Computed values

A 2D slab of orthorhombic silver(II) fluoride (1-layer slab) was studied in r2SCAN, where its N(E) within ~0.2 eV of EF equals 0.788 states/eV per atom.
HfRu2IrO8 in P2/m was studied in MACE-MPA-0 (machine-learned potential), where its shear modulus (VRH average) equals 74.66 GPa, its polycrystalline Young's modulus (Hill) equals 201.1 GPa and its polycrystalline Poisson's ratio ν (Hill average) equals 0.347.
Within PBE, the (110) surface of zinc-blende AlP in F-43m (3.9 Å film) is found to have an average nearest-neighbor distance ⟨dNN⟩ of 2.300 Å, a vertical distance between the film's topmost and bottommost nuclei of 2.300 Å and a separation of the closest pair of atoms of 2.300 Å.
carbon (C) in Fd3̄m was studied in WC, where its volume per atom equals 6 A^3/atom. Experimentally, it has a volume of 5.67 Å³/atom (293 K, diffraction).
A neutral Al vacancy in alpha-AlF3 in R-3c (32-atom cell) was studied in HSE06@PBE, where its theoretical widest DOS gap near the Fermi level EF equals 8.623 eV, its theoretical E_LUMO − E_HOMO equals 0.702 eV, its net μ_spin per cell equals 3 μB and its largest atomic spin magnetic moment equals 0.335 μB. Experimentally, undoped AlF3 (R-3c) has a band gap of 11.0 eV (approximate value).
A neutral In vacancy in Sc₃InO₆ in R3 (40-atom supercell) was studied in WC, where its net μ_spin per cell equals 3 μB and its largest atomic spin magnetic moment equals 0.564 μB.
Ta at the Zr position in HfZrNbN₃ in C2 (on 1 of 5 sublattice sites) was studied in PBE, where its N(E) within ~0.4 eV of EF equals 0.334 states/eV per atom.
A neutral S vacancy (site 1 of 3) in TiMoS₃Te in P3m1 (24-atom supercell) was studied in r2SCAN (remark: doubtful), where its net μ_spin per cell equals 0.000 μB.